{"compound": "PbSnSSe", "space_group": "Amm2", "method": "r2SCAN meta-GGA", "mean atomic volume [Å³ per atom]": 27.1}
{"compound": "Ir2Ni6GeSi7", "space_group": "Pm", "system": "+1% biaxial strain in the (001) plane", "method": "SevenNet-l3i5 (machine-learned potential)", "mean atomic volume [Å³ per atom]": 13.1}
{"compound": "BiO2", "space_group": "P42/mnm", "system": "at 4 GPa", "method": "MACE-MPA-0 (machine-learned potential)", "mean atomic volume [Å³ per atom]": 15.4, "measured": "BiO2 (P21/m) at ambient pressure: volume 23.80 Å³/atom (298 K, diffraction)"}
{"compound": "Zn2SSe", "space_group": "P3m1", "method": "Stillinger-Weber (force field)", "mean atomic volume [Å³ per atom]": 21.4}
{"compound": "WMoO6", "space_group": "Amm2", "system": "at 6 GPa", "method": "MACE-MPA-0 (machine-learned potential)", "mean atomic volume [Å³ per atom]": 14.0}
{"compound": "Y2CoAgBi2", "space_group": "R3m", "system": "+2% biaxial strain in the (0001) plane", "method": "DFT (PBEsol)", "mean atomic volume [Å³ per atom]": 24.1}
{"compound": "beta-Si3N4", "system": "at 16 GPa", "method": "non-SCC DFTB (tight binding)", "mean atomic volume [Å³ per atom]": 10.0, "measured": "Si3N4 (P63/m) at ambient pressure: volume 10.40 Å³/atom (295 K, diffraction)"}
{"compound": "InAlSb2", "space_group": "R3m", "system": "at 8 GPa", "method": "r2SCAN+D4", "mean atomic volume [Å³ per atom]": 28.3}
{"compound": "Ni2V2N", "space_group": "P4/mmm", "method": "SevenNet-0 (machine-learned potential)", "mean atomic volume [Å³ per atom]": 11.0}
{"compound": "GaAlN2", "space_group": "P3m1", "method": "DFT (PBE)", "mean atomic volume [Å³ per atom]": 11.2}
{"compound": "Fe3Co3Si2", "space_group": "R3m", "system": "+0.5% biaxial strain in the (0001) plane", "method": "MACE-MPA-0 (machine-learned potential)", "mean atomic volume [Å³ per atom]": 11.2}
{"compound": "hexagonal ErSi2", "system": "+1% uniaxial strain along [0001]", "method": "DFT (PBEsol)", "mean atomic volume [Å³ per atom]": 17.8}
{"compound": "low quartz (SiO2)", "system": "-2% biaxial strain in the (0001) plane", "method": "PET-OMat-S+D3(BJ) (machine-learned potential)", "mean atomic volume [Å³ per atom]": 12.2, "measured": "unstrained SiO2 (P3121): volume 12.56 Å³/atom (diffraction)"}
{"compound": "SnSi2Se6", "space_group": "C2", "method": "DFT (PBE)", "mean atomic volume [Å³ per atom]": 28.9}
{"compound": "Ba3LaTaAl3O12", "space_group": "Amm2", "method": "vdW-DF-C09", "mean atomic volume [Å³ per atom]": 12.1}
{"compound": "BaCO3", "space_group": "Pnma", "method": "SevenNet-l3i5 (machine-learned potential)", "mean atomic volume [Å³ per atom]": 16.0, "measured": "volume 15.23 Å³/atom (298 K, diffraction)"}
{"compound": "NiAl", "space_group": "R-3m", "system": "+3% biaxial strain in the (0001) plane", "method": "DFT (PBE)", "mean atomic volume [Å³ per atom]": 13.2, "measured": "unstrained NiAl (Pm-3m): volume 11.96 Å³/atom (diffraction)"}
{"compound": "Hf5CN4", "space_group": "R-3m", "system": "-1% uniaxial strain along [0001]", "method": "SevenNet-l3i5 (machine-learned potential)", "mean atomic volume [Å³ per atom]": 11.8}
{"compound": "In2AlN3", "space_group": "P3m1", "system": "-1% biaxial strain in the (10-10) plane", "method": "SevenNet-0+D3(BJ) (machine-learned potential)", "mean atomic volume [Å³ per atom]": 13.7}
{"compound": "WSnO4", "space_group": "P4/mmm", "method": "PET-OMAD-S (machine-learned potential)", "mean atomic volume [Å³ per atom]": 10.5, "measured": "WSnO4 (Pnna): volume 13.65 Å³/atom (diffraction)"}
{"compound": "Ba2Ti2N3F3", "space_group": "Cm", "system": "+0.8% biaxial strain in the (010) plane", "method": "PET-MAD-S 1.6 (machine-learned potential)", "mean atomic volume [Å³ per atom]": 14.6}
{"compound": "GeBi2S2Te2", "space_group": "Imm2", "method": "MACE-MPA-0 (machine-learned potential)", "mean atomic volume [Å³ per atom]": 30.5}
{"compound": "Al6P3As2Sb", "space_group": "P3m1", "method": "DFT (PBEsol)", "mean atomic volume [Å³ per atom]": 22.6}
{"compound": "Sr2ZrTiO6", "space_group": "I4/m", "method": "rigid-ion Morse (force field)", "mean atomic volume [Å³ per atom]": 13.1}
{"compound": "MoNbS4", "space_group": "P-6m2", "system": "+1.2% biaxial strain in the (0001) plane", "method": "GFN1-xTB (tight binding)", "mean atomic volume [Å³ per atom]": 17.4}
{"compound": "Pt3PdGeSi3", "space_group": "Pm", "system": "+3% biaxial strain in the (100) plane", "method": "PET-OMat-S (machine-learned potential)", "mean atomic volume [Å³ per atom]": 16.0}
{"compound": "HfZr2NbN4", "space_group": "Cmmm", "system": "+1.5% biaxial strain in the (001) plane", "method": "DFT (PBEsol)", "mean atomic volume [Å³ per atom]": 11.6}
{"compound": "hcp Zn", "space_group": "P6_3/mmc", "method": "r2SCAN meta-GGA", "mean atomic volume [Å³ per atom]": 14.6, "measured": "volume 15.21 Å³/atom (diffraction)"}
{"compound": "GeBiSbTe4", "space_group": "I-4m2", "method": "MACE-MPA-0 (machine-learned potential)", "mean atomic volume [Å³ per atom]": 32.9}
{"compound": "GaAlSb2", "space_group": "P-4m2", "method": "DFT (PBEsol)", "mean atomic volume [Å³ per atom]": 28.8}
{"compound": "TiTaNb5N7", "space_group": "Cm", "method": "DFT (PBEsol)", "mean atomic volume [Å³ per atom]": 10.3}
{"compound": "Ru7B3", "space_group": "P6_3mc", "system": "-1% biaxial strain in the (10-10) plane", "method": "DFT (PBEsol)", "mean atomic volume [Å³ per atom]": 11.1, "measured": "unstrained Ru7B3 (P63mc): volume 11.37 Å³/atom (diffraction)"}